compound	space group	case	experiment	theory	remark	maximum zone-center phonon frequency (no LO-TO splitting) [1/cm]
galena (PbS)	Fm-3m	+1% biaxial strain in the (110) plane	unstrained PbS (Fm-3m): highest zone-centre phonon = 65.04 cm⁻¹ (300 K, zone-centre TO phonon)	r2SCAN	without LO-TO splitting	50
PdNi6	R-3m	-	-	MACE-MPA-0 (machine-learned potential)	without LO-TO splitting	273
AlIn2N2P	Imm2	-	-	PBEsol	without LO-TO splitting	659
Fe₄CoPt₃	P4/mmm, #123	-	-	EAM (force field)	without LO-TO splitting	294
hcp Ru	-	ε_biax = +0.8% in the (0001) plane	-	CHGNet 0.3.0 (machine-learned potential)	without LO-TO splitting	124
Pb₂MnMoO₆	I4/m, #87	-	-	PET-OMat-S (machine-learned potential)	doubtful: it relaxed to a cell whose proportions differ from the given one's by over 8%; without LO-TO splitting	700
NiVO₃	R3̄, #148	-	-	MACE-MPA-0 (machine-learned potential)	without LO-TO splitting	606
Ag3LaZr2	P4/mmm	-	-	SevenNet-l3i5 (machine-learned potential)	without LO-TO splitting	125
C₈H₈Br₄	P2₁/c, #14	-	-	PET-OMat-S+D3(BJ) (machine-learned potential)	without LO-TO splitting	3044
CoNiCu	P4/nmm, #129	-	-	MACE-MPA-0 (machine-learned potential)	without LO-TO splitting	247
BiSb₃As₄S₄	Cm, #8	-	-	PET-MAD-S 1.6+D3(BJ) (machine-learned potential)	without LO-TO splitting	240
NaBaZnBi	F4̄3m, #216	-	-	MACE-MPA-0 (machine-learned potential)	without LO-TO splitting	115
Si	C2/m, #12	ε_biax = +1.2% in the (010) plane	unstrained Si (diamond, Fd-3m): highest zone-centre phonon = 15.56 THz (Raman spectroscopy)	Stillinger-Weber (force field)	without LO-TO splitting	587
K₃TaSe₄	I4̄2m, #121	-	-	LDA	without LO-TO splitting	287
SnC₂Si₁₃	P4̄2m, #111	-	-	PBEsol	without LO-TO splitting	627
BaBi₂O₄	R3̄m, #166	-	-	rev-vdW-DF2	without LO-TO splitting	649
CaMgAl4	F-43m	-	-	r2SCAN	without LO-TO splitting	388
Hf2CoPd3Ge3	Amm2	-	-	SevenNet-l3i5 (machine-learned potential)	doubtful: it relaxed to a cell whose proportions differ from the given one's by over 8%; without LO-TO splitting	249
TiPd₂Cu₄	C2/m, #12	-	-	PET-MAD-S 1.6 (machine-learned potential)	without LO-TO splitting	261
CdHfSi₂O₇	C2, #5	-	-	MACE-MPA-0 (machine-learned potential)	without LO-TO splitting	1002
Li₂HCl	R3̄m, #166	ε_biax = +2% in the (0001) plane	-	PET-OMat-S (machine-learned potential)	without LO-TO splitting	768
Pb₃ZnS₄	R3̄m, #166	-	-	PBEsol	without LO-TO splitting	249
V₆NiBi₂	P6̄2m, #189	-	-	r2SCAN	without LO-TO splitting	296
CuFe2Se4	C2/m	-	-	r2SCAN	doubtful; without LO-TO splitting	246